CaPtCd (P-62m) by DFT-PBEsol -> phonon-limited resistivity at 300 K 11 μΩ cm
LiBiS2 (#164) by r2SCAN+D4 -> density 5.47 g/cm³, energy above competing phases 14 meV/atom
KTlCl4 (#88) by hybrid DFT (HSE06) -> computed band gap 3.5 eV
C15 RbBi2 by r2SCAN+rVV10 -> volume 36 Å³/atom
SbPSe3 (P3) by DFT (r2SCAN) -> volume 28 Å³/atom
NiAs-type RhBi by DFT (r2SCAN) -> spin polarisation of the current, negative for the minority spin 0.0 %, lowest plasma frequency of any direction 5.70 eV, highest plasma frequency of any direction 6.71 eV, resistivity times mean free path 9.4 10⁻¹⁶ Ω m², resistivity times mean free path, along the best axis 8.5 10⁻¹⁶ Ω m², resistivity times mean free path, along the worst axis 11.7 10⁻¹⁶ Ω m²
BaSrB4C4 (#83) by hybrid DFT (HSE06) -> computed least direct gap 0.85 eV
Na2Zn2O3 (#12) by DFT (r2SCAN) -> volume 13 Å³/atom; vs measured: Na2Zn2O3 (P21/c): volume 12.91 Å³/atom (diffraction)
Ag2HgI4 (I-4) by r2SCAN+rVV10 -> density-of-states mass of the electrons 0.26 mₑ, electron mass in the lightest direction 0.27 mₑ, electron mass in the heaviest direction 0.29 mₑ, electrons' distance to the next band at their edge 2.24 eV, density-of-states mass of the holes 1.77 mₑ, hole mass in the lightest direction 0.90 mₑ
Mg2NF (#141) by DFT (r2SCAN) -> volume 11 Å³/atom; vs measured: volume 11.00 Å³/atom (diffraction)
C40 TaGe2 by DFT (r2SCAN) -> density 11.26 g/cm³, energy above competing phases 26 meV/atom, cohesive energy 5.44 eV/atom, states at Fermi level 0.39 per eV per atom; vs measured: density 11.28 g/cm³ (CrSi2 type, pycnometric)
(H3O)Ge2HBr2 (#160) by r2SCAN+rVV10 -> holes' distance to the next band at their edge 0.00 eV, electrons' least distance to the next band, among the states near their edge 2.42 eV, holes' least distance to the next band, among the states near their edge 0.00 eV, mean electron mass within the layers 0.05 mₑ
Ta3B2S2 (P-6m2) by DFT (r2SCAN) -> volume 13 Å³/atom
LuGaGeO5 (#55) by DFT (r2SCAN) -> hole mass in the heaviest direction 6.05 mₑ, holes' distance to the next band at their edge 0.17 eV, electrons' least distance to the next band, among the states near their edge 1.70 eV, holes' least distance to the next band, among the states near their edge 0.00 eV, distance from the electrons' edge to the other spin's 0.00 eV, distance from the holes' edge to the other spin's 0.00 eV
HgCl2 (#62) by r2SCAN+rVV10 -> density 5.70 g/cm³, cohesive energy 1.97 eV/atom; vs measured: density 5.44 g/cm³ (293 to 298 K), cohesive energy 529 kJ/mol (298 K)
LiBiO3 (#148) by DFT (r2SCAN) -> density 7.05 g/cm³, energy above competing phases 47 meV/atom, cohesive energy 3.77 eV/atom